Crystal & Space group & Case & Theory & Remark & Result & measured \\
\hline
BeSiP2 & I-42d & - & DD-r2SCANH & - & calculated band gap 2.0 eV & - \\
LiSn$_4$Te$_5$ & C2/m, no. 12 & - & r2SCAN+rVV10 & - & energy of formation -0.4 eV per atom & - \\
HgGaAlO$_4$ & Imma, no. 74 & - & r2SCAN meta-GGA & - & calculated band gap 1.5 eV & - \\
Li$_4$Fe$_3$Cr$_3$Sb$_2$O$_{16}$ & Cm, no. 8 & - & r2SCAN meta-GGA & - & volume 10 Å³ per atom & - \\
Y$_4$PtO$_4$(PO$_4$)$_3$ & P1, no. 1 & - & r2SCAN meta-GGA & - & calculated band gap 0.9 eV & - \\
6H-RbMgF$_3$ & - & - & r2SCAN+rVV10 & - & bulk modulus 69 GPa & - \\
U$_2$Re & C2/m, no. 12 & - & r2SCAN meta-GGA & - & energy of the cheapest swap of two unlike atoms 1.42 eV & - \\
Y2CoGa8 & P4/mmm & - & r2SCAN meta-GGA & - & density 6.77 g/cm³; energy above competing phases 19 meV/atom; cohesive energy 3.72 eV/atom; states at Fermi level 0.33 per eV per atom & - \\
Cd24Zn7VO32 & Cm & - & r2SCAN meta-GGA & - & density 6.39 g/cm³; energy above competing phases 61 meV/atom; cohesive energy 3.38 eV/atom; states at Fermi level 0.05 per eV per atom & - \\
RbCrF$_6$ & R-3, no. 148 & - & r2SCAN+U & the magnetic order is undecided & net moment 0.1 μB per atom & - \\
ScGe2 & Cmcm & (131) surface & r2SCAN meta-GGA & - & surface energy 1.1 J/m² & - \\
A15 V3Pt & Pm-3n & - & r2SCAN meta-GGA & - & volume 14 Å³ per atom & volume = 13.89 Å³/atom (diffraction) \\
InSn$_2$I$_5$ & I4/mcm, no. 140 & - & DD-r2SCANH with spin-orbit coupling & - & excess of the least direct gap over the band gap by DD-r2SCANH 0.20 eV & - \\
LiCaAsO$_4$ & Cmcm, no. 63 & (010) surface plane & r2SCAN meta-GGA & - & adsorption energy of H2O on a metal or metalloid ion -1.18 eV; adsorption energy of NH3 on a metal or metalloid ion -1.05 eV; adsorption energy of H2O on a metal or metalloid ion less that of NH3 -0.13 eV & - \\
Pb$_2$Cu$_4$CdZnS$_8$ & P-42m, no. 111 & - & HSE06 hybrid DFT & - & calculated band gap 0.0 eV & - \\
InO & I4/mmm, no. 139 & - & r2SCAN meta-GGA & - & density 5.97 g/cm³; energy above competing phases -5 meV/atom; cohesive energy 4.17 eV/atom & - \\